First-principles data

Ge3SiO8 in Cmmm, No. 65, +3% biaxial strain in the (001) plane by GW (G0W0@PBE) => theoretical smallest direct gap 4.131 eV
Mg2Cl3Br in P-6m2 by r2SCAN => theoretical smallest direct gap 3.584 eV
SnSSe, sheet by HSE06@PBE => theoretical smallest direct gap 1.647 eV
ScAlN2 in P4/mmm, at 9 GPa by LDA => theoretical smallest direct gap 0.548 eV
SnSi3O8 in C2 by mBJ => theoretical smallest direct gap 5.796 eV
W4Se7Te in Pm, No. 6, +1.6% biaxial strain in the (001) plane, other dimensions held by HSE06@PBE => theoretical smallest direct gap 1.482 eV
ZnSnO2 in P4mm, No. 99, at 4 GPa by PBE+D3(BJ) => theoretical smallest direct gap 1.355 eV
Al2TeSe in P-6m2, +4.5% shear strain between [11-20] and [0001] by GW (G0W0@PBE) => theoretical smallest direct gap 2.158 eV
Li3In2CoO6 in C2/m, No. 12 by r2SCAN => theoretical smallest direct gap 2.202 eV
TeMoO6 in P4/mbm by HSE06 => theoretical smallest direct gap 1.446 eV
In5Al2PAs6 in Imm2, No. 44 by LDA => theoretical smallest direct gap 0.151 eV
CdHgZnS3 in Imm2, No. 44 by HSE06@PBE => theoretical smallest direct gap 1.734 eV
HgZn4Se4Te in Imm2, No. 44, -1.2% biaxial strain in the (001) plane by PBEsol+D3 => theoretical smallest direct gap 0.596 eV
As4S3Se3, sheet, +1% biaxial strain in its plane by HSE06@PBE => theoretical smallest direct gap 1.610 eV
ScIn2GaN4 in P3m1, No. 156, at 10 GPa by GW (G0W0@PBE) => theoretical smallest direct gap 1.718 eV
Pb2BiNbO6 in Pmm2, No. 25 by rev-vdW-DF2 => theoretical smallest direct gap 1.630 eV
AlB5N6 in Amm2, No. 38 by HSE06 => theoretical smallest direct gap 4.406 eV
GeSi3 in C2/m, No. 12, at 2 GPa by HSEsol => theoretical smallest direct gap 1.384 eV
defect chalcopyrite CdGa2S4 in I-4 by HSE06@PBE => theoretical smallest direct gap 2.991 eV [expt.: smallest direct gap = 3.25 eV (thiogallate, 300 K, forbidden transition, optical)]
LaTaO4 in Cmc2_1, No. 36, -3.6% biaxial strain in the (001) plane by PBE => theoretical smallest direct gap 3.688 eV
Pb5SSeTe3 in I4mm, -0.8% uniaxial strain along [001] by LDA => theoretical smallest direct gap 0.167 eV
SbTeI in P2_1/c, No. 14 by PBE0@PBE => theoretical smallest direct gap 1.886 eV
trigonal LiNbO3 by LDA => theoretical smallest direct gap 3.461 eV [expt.: smallest direct gap = 4.0 eV (single crystal, 298 K, direct transition)]
PbBr2 in Cmce, No. 64 by GW (G0W0@PBE) => theoretical smallest direct gap 3.737 eV [expt.: PbBr2 (Pnma): optical gap = 3.97 eV (8 K, polarized reflectance)]
cotunnite HfO2 in Pnma, No. 62, -2% biaxial strain in the (010) plane by LDA => theoretical smallest direct gap 3.663 eV [expt.: unstrained HfO2 (monoclinic, P21/c): smallest direct gap = 5.61 eV (powder, 300 K, diffuse reflectance)]
NaLiTaNbO6 in C2, No. 5 by HSE06@PBE => theoretical smallest direct gap 5.947 eV
monoclinic NaOH in P2_1/m, No. 11 by HSE06@PBE => theoretical smallest direct gap 4.858 eV
CuPt-ordered In2PAs in R3m, +3% biaxial strain in the (10-10) plane, other dimensions held by HSE06 => theoretical smallest direct gap 0.348 eV
In2TeSe, nanosheet, +2% biaxial strain in its plane by LDA => theoretical smallest direct gap 1.228 eV
SnGeSiN4 in Pm, No. 6 by HSE06@PBE => theoretical smallest direct gap 3.101 eV
TiSiC2 in Cm, No. 8 by HSE06+D3(BJ) => theoretical smallest direct gap 1.700 eV
MgCo2O4 in Pmmn by PBEsol => theoretical smallest direct gap 0.518 eV